Computed values

r2SCAN meta-GGA run on Ce1 In3 in Pm-3m, No. 221 finished: volume per atom = 25.9 Å³ per atom [lab value: volume = 25.80 Å³/atom (diffraction)]
r2SCAN+rVV10 run on Au4 Bi5 Mg1 in C2/m, No. 12 finished: volume per atom = 26.4 Å³ per atom
r2SCAN+rVV10 run on Br7 Cs2 K1 Tl2 in I4/mmm, No. 139 finished: volume per atom = 39.3 Å³ per atom
r2SCAN+U run on O12 Sm5 V2 in C2/m, No. 12 finished: volume per atom = 13.6 Å³ per atom
r2SCAN meta-GGA run on ZrCu4Al2 in P21/m finished: volume per atom = 14.1 Å³ per atom
r2SCAN+U run on CuZnNiF6 in P42nm finished: volume per atom = 11.2 Å³ per atom
r2SCAN+rVV10 run on C20H44N4NiO4P2S4 in P-1, No. 2 finished: volume per atom = 9.8 Å³ per atom
r2SCAN meta-GGA run on Pd14AlSn in P4/mmm finished: volume per atom = 15.1 Å³ per atom
r2SCAN meta-GGA run on H1 Ru1 Sc1 in Pmma, No. 51 finished: volume per atom = 11.9 Å³ per atom
r2SCAN meta-GGA run on Cu2 Pd4 Zn1 in P1, No. 1 finished: volume per atom = 13.9 Å³ per atom
r2SCAN meta-GGA run on Mg2FeGa3 in Cmcm finished: volume per atom = 16.3 Å³ per atom
r2SCAN meta-GGA run on Cu3 Hf1 in Pmmn, No. 59 finished: volume per atom = 13.9 Å³ per atom
r2SCAN meta-GGA run on Pd2 Pt1 Zn8 in C2/m, No. 12 finished: volume per atom = 14.1 Å³ per atom
r2SCAN meta-GGA run on Ga1 In5 La6 in Cmmm, No. 65 finished: volume per atom = 30.3 Å³ per atom
r2SCAN+U run on Co1 O6 Pt1 Sr2 in P2_1/c, No. 14 finished: volume per atom = 12.1 Å³ per atom
r2SCAN meta-GGA run on As4 Hf1 Ni2 Pd2 Ti1 Zr1 in Pm, No. 6 finished: volume per atom = 16.6 Å³ per atom
r2SCAN meta-GGA run on Ni2VGe in P21/m finished: volume per atom = 12.3 Å³ per atom
r2SCAN+U run on CaCuPtO4 in Imma finished: volume per atom = 12.7 Å³ per atom
r2SCAN meta-GGA run on In5 Ni2 Y4 in P2/m, No. 10 finished: volume per atom = 23.4 Å³ per atom
r2SCAN meta-GGA run on Au2 Ba5 Rh2 in Cmce, No. 64 finished: volume per atom = 32.8 Å³ per atom
r2SCAN+U run on Ca1 Mn4 O8 in R-3m, No. 166 finished: volume per atom = 12.8 Å³ per atom
r2SCAN+rVV10 run on Rb4SnSiS6 in Cm finished: volume per atom = 30.7 Å³ per atom
r2SCAN meta-GGA run on Al1 Be3 Ta2 in P6_3/mmc, No. 194 finished: volume per atom = 12.5 Å³ per atom
r2SCAN meta-GGA run on Ni1 Se5 Zn4 in P1, No. 1 finished: volume per atom = 22.3 Å³ per atom